1. zirconium nickel germanide ZrNi2Ge3 [I4/mmm], (001) surface, d_slab = 11.9 Å: SOGGA near-Fermi-level density of states (DOS, window half-width ≈ 0.2 eV) 0.645 states/eV per atom
2. strontium iridium copper oxide Sr2IrCuO6 [I4/m], (100) surface, d_slab = 5.3 Å: r2SCAN (remark: not the ground state) nearest-neighbor distance averaged over all atoms 1.951 Å, distance between the top and bottom atomic planes of the slab 5.396 Å, minimum interatomic distance 1.748 Å
3. barium silver silicide Ba2AgSi [R3m], (11-20) surface, d_slab = 9.1 Å: PBEsol near-Fermi-level density of states (DOS, window half-width ≈ 0.2 eV) 0.783 states/eV per atom
4. ferroelectric RDP (RbH2PO4), F_O defect (next to 1 H and 1 P), 1 out of 16: PBEsol substitutional energy 2.97 eV
5. potassium gold bromide KAuBr3 [C2/m], (100) surface, d_slab = 16.2 Å: optB88-vdW (remark: doubtful: it includes the strain energy of another functional's geometry) surface energy σ 0.29 J/m^2
6. wurtzite ZnTe, P_Zn defect, 1 out of 18: HISS calculated largest spacing between adjacent energy levels near the Fermi level 1.321 eV, calculated HOMO-LUMO energy gap ΔE_HL 1.321 eV, net spin magnetic moment per cell 1 Bohr magnetons, largest atomic spin magnetic moment 0.489 Bohr magnetons [lab value: ZnTe (P63mc): band gap 2.3 eV (nanostructure, micro-photoluminescence of single nanowires at room temperature)]
7. Ca3SiO [Imma], Ta_Ca defect (10-fold site), 1 out of 18: PBEsol (remark: doubtful) substitutional energy 3.57 eV
8. CaCo2Sn2 [I4/mmm]: MACE-MPA-0 (machine-learned potential) V/N 20.0 Å^3/atom